DFT results

At the rev-vdW-DF2 level, a sheet of WMoS4 shows a calculated direct band gap of 1.879 eV. According to DFT-PBE, a sheet of Ti3SeS5 (with the lattice vectors of Hf3SeS5) has a calculated direct band gap of 0.499 eV. At the DFT (LDA) level, a sheet of MoTe2 (+0.8% uniaxial strain in its plane, at right angles to a shortest lattice vector) shows a calculated direct band gap of 1.136 eV. According to DFT-PBEsol, vacancy-ordered double perovskite cesium hexachlorostannate (-1% (001) biaxial strain) has a calculated direct band gap of 2.522 eV. In experiments on unstrained Cs2SnCl6 (Fm-3m), the optical gap is 4.89 eV (powder, diffuse reflectance). At the B3LYP level, CdHg4S5 (I-4m2) shows a calculated direct band gap of 0.882 eV. According to HSE06@PBE, SrMgOS (#160) (at 12 gigapascals) has a calculated direct band gap of 3.607 eV. According to WC, K2CuBiBr6 (#225) has a calculated direct band gap of 1.435 eV. According to GW (G0W0@PBE), MgZn3O4 (P3m1) has a calculated direct band gap of 2.535 eV. As measured, Mg0.25Zn0.75O (alloy, wurtzite, P63mc) has a band gap of 3.8 eV (film, 300 K, optical absorption).